| compound | space group | system | theory | remark | result | experiment |
|---|---|---|---|---|---|---|
| YLaAl2O6 | P-3m1 | - | PBE | - | hole mass (harmonic mean over directions) 1.774 m_e; shear modulus (Hill average) 57.04 GPa; Young's modulus (Hill average) 152.5 GPa; elastic constant C11 187.8 GPa; elastic constant C12 124.8 GPa | - |
| dilithium metasilicate | #36 | - | PBEsol | - | volume 10.0 Å³/atom | volume 9.84 Å³/atom (diffraction) |
| Co6PtNi | #187 | -0.8% axial strain in the [0001] direction | PBEsol | - | net moment 1.36 μB/atom | - |
| Cs2PdI2F4 | #12 | -1% axial strain in the [010] direction | PBEsol | doubtful | mean electron mass 0.20 m_e | - |
| Cd5HgS6 | #8 | - | PET-OMat-S+D3(BJ) (machine-learned potential) | - | volume 25.3 Å³/atom | - |
| akimotoite (magnesium metasilicate) | - | - | PBE | - | lattice constant a 4.782 Å; lattice constant c 13.70 Å; density 3.686 g/cm³; mean distance to the nearest neighbour 1.829 Å | a = 4.744, c = 13.566 Å (akimotoite, 298 K), density 3.8 g/cm³ (akimotoite) |
| Cu2Bi2PNCl2 | #160 | external pressure of 1.5 GPa | rev-vdW-DF2 | - | density of states within about 0.2 eV of the Fermi level 0.655 states/eV per atom | - |
| HfSnS4 | P21/m | - | WC | doubtful: it includes the strain energy of another functional's geometry | energy of formation -0.97 eV/atom | - |
| Li2TaNbO6 | R3 | +0.75% biaxial strain in the (0001) plane | WC | - | theoretical smallest direct gap 3.397 eV | - |
| GaAl2As3 | #156 | in the GaAl2P3 lattice | PET-MAD-S 1.6 (machine-learned potential) | - | bulk modulus 111 GPa | - |
| ZrV2N3 | #164 | - | optB88-vdW | - | energy of formation -1.41 eV/atom | - |
| ordered Ge0.75Si0.25 | #187 | -2% axial strain in the [0001] direction | PBE | - | lowest optical phonon at the zone centre (negative if imaginary) 47.66 cm⁻¹ | - |
| Ti2Te3 | #163 | - | PBEsol | - | density of states within about 0.4 eV of the Fermi level 0.717 states/eV per atom | - |
| ordered Sn1.5Ge0.5C | #186 | - | PET-OMat-S (machine-learned potential) | - | energy of formation 0.72 eV/atom | - |
| anhydrous zinc sulfate | #216 | external pressure of 6 GPa | PBE | - | lattice constant a 7.679 Å; density 2.368 g/cm³; mean distance to the nearest neighbour 1.526 Å; shortest distance from O to its first shell of neighbours 1.458 Å; longest distance from O to its first shell of neighbours 1.458 Å; change in volume -6.732 % | ZnSO4 (Pnma) at ambient pressure: density 3.8 g/cm³ |
| TaNbCN | #160 | - | PBEsol | - | density of states within about 0.2 eV of the Fermi level 0.294 states/eV per atom; mean Fermi velocity 7.786 10⁵ m/s; Drude plasma energy (mean over directions) 7.069 eV; Drude plasma energy (in the basal plane) 7.992 eV; Drude plasma energy (along c) 4.705 eV; resistivity times mean free path, ρλ (mean over directions) 8.582 10⁻¹⁶ Ω m² | - |
| Sc3BSn | #221 | - | PBE | - | shear modulus (Hill average) 68.82 GPa; Young's modulus (Hill average) 161.9 GPa; elastic constant C11 194.2 GPa; elastic constant C12 28.00 GPa; elastic constant C44 60.65 GPa; Poisson's ratio (Hill average) 0.176 | - |
| ScYAl2N4 | #10 | under biaxial strain of -3% in the (010) plane | PBEsol | - | lattice constant a 5.161 Å; lattice constant b 3.177 Å; lattice constant c 5.238 Å; density 5.007 g/cm³; mean distance to the nearest neighbour 2.082 Å; shortest distance from N to its first shell of neighbours 2.002 Å | - |
| Ga5Al3As8 | P3m1 | P3m1 order with 38% unlike pairs | PBE | - | theoretical band gap 0.48 eV | - |
| ordered Li2Ge0.5Si0.5Te3 | #8 | - | PET-OMat-S (machine-learned potential) | without LO-TO splitting | top optical phonon 374 cm-1 | - |
| NbMoN2 | #194 | +0.8% axial strain in the [0001] direction | PBE | - | lattice constant a 2.884 Å; lattice constant c 11.67 Å; density 8.566 g/cm³; mean distance to the nearest neighbour 2.186 Å; shortest distance from Mo to its first shell of neighbours 2.157 Å; longest distance from Mo to its first shell of neighbours 2.157 Å | - |
| ordered Hf0.5Zr0.5SeTe | #10 | in the HfPtSe2Te2 lattice | PBEsol | doubtful | density of states within about 0.2 eV of the Fermi level 0.250 states/eV per atom | - |
| Mo3ReS5Se3 | #156 | under biaxial strain of +0.8% in the (0001) plane | PBE+D3(BJ) | doubtful | density of states within about 0.4 eV of the Fermi level 0.244 states/eV per atom; spin polarisation near the Fermi level 18.76 % | - |
| ordered SrHf0.5Zr0.5O3 | #123 | external pressure of 8 GPa | PBE0@PBE | - | theoretical band gap 6.16 eV | - |
| D03-ordered triiron aluminide | - | - | LDA | - | density of states within about 0.2 eV of the Fermi level 0.808 states/eV per atom; mean Fermi velocity 2.678 10⁵ m/s; spin polarisation near the Fermi level -46.31 %; shear modulus (Hill average) 85.57 GPa; Young's modulus (Hill average) 225.3 GPa; elastic constant C11 244.3 GPa | Young's modulus 141 GPa (D03, 298 K), C11 170.99 GPa (DO3) |
| spinel trisilicon tetranitride | - | +2.4% biaxial strain parallel to (001), zero out-of-plane strain | GFN1-xTB (tight binding) | - | theoretical smallest direct gap 4.164 eV | unstrained Si3N4 (c (cubic), Fd-3m): band gap 4.8 eV |
| MgLuIn3Tl3 | #115 | +1% biaxial strain parallel to (001), zero out-of-plane strain | PBE | - | density of states within about 0.2 eV of the Fermi level 0.535 states/eV per atom; energy relative to the unstrained cell 1.539 meV/atom; mean in-plane stress, positive in tension 0.811 GPa | - |
| NiW | #123 | - | LDA | - | elastic constant C13 242.0 GPa; elastic constant C33 393.3 GPa; elastic constant C44 173.8 GPa | - |
| cubic perovskite potassium niobium oxide | - | +2.4% axial strain along [111] at fixed cross-section | PET-MAD-S 1.6 (machine-learned potential) | - | energy relative to the unstrained cell 6.142 meV/atom; uniaxial stress, positive in tension 6.356 GPa | - |
| V2SnPbH2 | #25 | - | PBEsol | - | net moment 0.33 μB/atom | - |
| Ga2AlP3 | C222 | -3% biaxial strain in the (010) plane | PBE | doubtful | mean electron mass 0.30 m_e | - |
| GaAl2N3 | #156 | under biaxial strain of +1.5% in the (10-10) plane | PBEsol | - | volume 11.0 Å³/atom | - |